{"formula": "LaTaO4", "sg": "I41/a", "case": "+3.6% biaxial strain in the (001) plane", "xc": "HSE", "calculated bandgap [eV]": 6.26}
{"formula": "Hf2GaC", "sg": "P63/mmc", "xc": "GGA-PBEsol", "near-Fermi-level density of states (DOS, window half-width ≈ 0.2 eV) [states/eV per atom]": 0.296, "VRH shear modulus G [GPa]": 108.4, "isotropic Young's modulus in the Voigt–Reuss–Hill (VRH) scheme [GPa]": 261.9, "stiffness matrix element C11 [GPa]": 311.0, "stiffness matrix element C12 [GPa]": 77.03, "stiffness matrix element C13 [GPa]": 77.03}
{"formula": "gamma′-trinickel aluminide", "sg": "Pm-3m", "xc": "OFR2", "near-Fermi-level density of states (DOS, window half-width ≈ 0.2 eV) [states/eV per atom]": 0.709, "Fermi velocity averaged over the Fermi surface [10⁵ m/s]": 2.723, "near-E_F spin polarization [%]": -55.40, "max. atomic spin moment m_s [μB]": 0.286, "measured": "ordered moment = 0.075 μB (cubic Cu3Au type (L1_2), for Ni, magnetisation)"}
{"formula": "La2Au", "sg": "Immm", "xc": "r²SCAN", "mean atomic volume [Å³ per atom]": 32.6}